DFT results

crystal, symmetry, system, theory, result, measured
FeC6Si2N6, P-3m1, -, hybrid DFT (HSE06), computed Eg 4.26 eV, -
cubic NbVBr6, "Fm-3m, no. 225", -, DFT (PBEsol), electronic density of states near the Fermi level (within about 0.2 eV) 0.646 states/eV per atom; spin polarisation in the vicinity of the Fermi level -33.54 %; largest on-site spin moment 2.274 Bohr magnetons, -
hexagonal Zr3PtNiAgAl3, "P-6, no. 174", -, DFT (PBEsol), electronic density of states near the Fermi level (within about 0.4 eV) 0.587 states/eV per atom, -
cubic RhPtAgAl, "F-43m, no. 216", 10 GPa, DFT (r2SCAN), cell volume per atom 14.4 Å3/atom, -
rutile VO2, P42/mnm, -, DFT (PBEsol), a-axis length 4.540 Å; lattice constant c 2.807 Å; ρ 4.762 g/cm^3; nearest-neighbor distance averaged over all atoms 1.907 Å, "a = 4.54 Å (rutile, X-ray diffraction), density = 4.67 g/cm³ (rutile)"
monoclinic LuYO4, "Cm, no. 8", -, MACE-MPA-0 (machine-learned potential), "modulus of rigidity (Hill average) 59.77 GPa; polycrystalline Young's modulus (Hill) 159.4 GPa; Poisson's ratio (Voigt–Reuss–Hill average) 0.334; longitudinal sound velocity vl (polycrystalline) 5.795 km s⁻¹; speed of sound (shear waves, polycrystal) 2.897 km s⁻¹; θD from elastic constants 414.3 K", -
orthorhombic NbNiPd, "Pmmn, no. 59", -, WC, electronic density of states near the Fermi level (within about 0.4 eV) 0.703 states/eV per atom, -
rhombohedral ZnInPTe, "R3m, no. 160", -, PET-OMAD-S (machine-learned potential), "elastic stiffness c44 20.55 GPa; Poisson's ratio (Voigt–Reuss–Hill average) 0.298; longitudinal sound velocity vl (polycrystalline) 4.134 km s⁻¹; speed of sound (shear waves, polycrystal) 2.217 km s⁻¹; θD from elastic constants 246.8 K", -
cubic HfTa3, "Fm-3m, no. 225", -, AM05, cell volume per atom 18.4 Å3/atom, -
tetragonal BaPbRuGe2, "I4mm, no. 107", -, DFT (r2SCAN), formation energy per atom -0.32 eV/atom, -
Ag2HfS2Se, C2/m, +2% uniaxial strain along [010], DFT (r2SCAN), cell volume per atom 22.9 Å3/atom, -
ZnV2O6, C2, -2% uniaxial strain along [100], hybrid DFT (HSE06), computed Eg 4.09 eV, "ZnV2O6 (C2): optical gap = 2.09 eV (from a Tauc plot for an indirect gap, at an unstated temperature, by diffuse reflectance, on a powder)"